* CaAuGa (Pnma): DFT (r2SCAN) V/N 21.2 Å³/atom; vs observed: volume 21.31 Å³/atom (diffraction)
* orthorhombic La₂NiSi (Amm2): r2SCAN+rVV10 G 18 GPa, elastic modulus (E) 49 GPa
* monoclinic In₃Se₂Te₂ (C2/m): r2SCAN+rVV10, from the Fermi surface average plasma frequency ωp 3.48 eV
* tetragonal CuInSe₄Si (I4̄): r2SCAN+rVV10 bulk modulus B0 42 GPa